Calculated properties

At the HSE12s level, LaMgNi2P2 (P-3m1, #164) shows a calculated band gap Eg of 0.00 eV.
According to M06-HF, ZrTe2 (I-42d) has a calculated band gap Eg of 5.65 eV.
At the DD-RSH-CAM level, GeLaN2O2Y (P3m1, #156) shows a calculated band gap Eg of 3.26 eV.
According to r²SCAN, Al3NiPt2 (P-4m2, #115) (12 GPa) has a calculated band gap Eg of 0.00 eV.
At the HSE level, CsFI (I4/mmm, #139) shows a calculated band gap Eg of 3.05 eV.
According to GGA-PBEsol, Al5CoFe4 (P4/mmm, #123) has a calculated band gap Eg of 0.00 eV.
According to GGA-PBEsol, Co5Pd (P4/mmm, #123) (+3% equibiaxial strain in (110)) has a calculated band gap Eg of 0.00 eV.
According to optB88-vdW, As2B3Ga3N4 (Amm2, #38) has a calculated band gap Eg of 0.00 eV.
According to LDA, Ca2MgZnN (P4/mmm) has a calculated band gap Eg of 0.00 eV.
According to HISS+SOC, In8As7Sb (P-4m2) has a calculated band gap Eg of 0.54 eV.
According to r2SCAN+SOC, TiNi6Ga (P4/mmm) (+1.8% shear strain between [100] and [001]) has a calculated band gap Eg of 0.00 eV.
At the mBEEF level, As2SnZn (Pmm2, #25) (remark: doubtful: the gap is so narrow that the bands may be crossed or inverted) shows a calculated band gap Eg of 0.07 eV. When As2SnZn (I-42d) is measured, the band gap is 0.65 eV.
According to HSE, BiCl6Cs (R-3m, #166) has a calculated band gap Eg of 1.88 eV.
At the HSE level, AuCs2CuTe2 (C2/m, #12) shows a calculated band gap Eg of 2.41 eV.
At the GW (G0W0@r2SCAN) level, Rb3Te4V (I-43m, #217) (constrained to the K3VTe4 lattice) shows a calculated band gap Eg of 2.09 eV.
According to HSE, orthorhombic O5V2 (Pmmn, #59) (shear strain of +1.5% between the [010] and [001] directions) (remark: doubtful: it relaxed to a cell whose proportions differ from the given one's by over 8%) has a calculated band gap Eg of 3.65 eV. Experimentally, unstrained O5V2 (Pmmn) has a band gap of 2.34 eV.
At the HSE12 level, C4SiSn7 (P3m1, #156) shows a calculated band gap Eg of 0.00 eV.
At the HISS level, CrFeIr2 (Pmmm, #47) (+2% equibiaxial strain in (001)) shows a calculated band gap Eg of 0.00 eV.
According to PBEsol+DMFT, MgCo2F6 (P-31m) has a calculated band gap Eg of 6.04 eV.
According to M08-HX, C6H4FNO2 (P-1, #2) (1.5 GPa) has a calculated band gap Eg of 7.18 eV.
At the HSE06+D3(BJ) level, S3SnZn (R-3, #148) shows a calculated band gap Eg of 2.24 eV.
At the HSE06+D3(BJ) level, NbPt3S3Se5 (P3m1, #156) (under uniaxial strain of +2.25% in the [0001] direction, other dimensions fixed) shows a calculated band gap Eg of 0.00 eV.
At the r2SCAN+rVV10 level, Bi2Cu2HfO4SSe (Cmcm, #63) shows a calculated band gap Eg of 0.70 eV.
According to DD-r2SCANH, MoO6Sr3 (P21/c, #14) (8 GPa) has a calculated band gap Eg of 4.47 eV.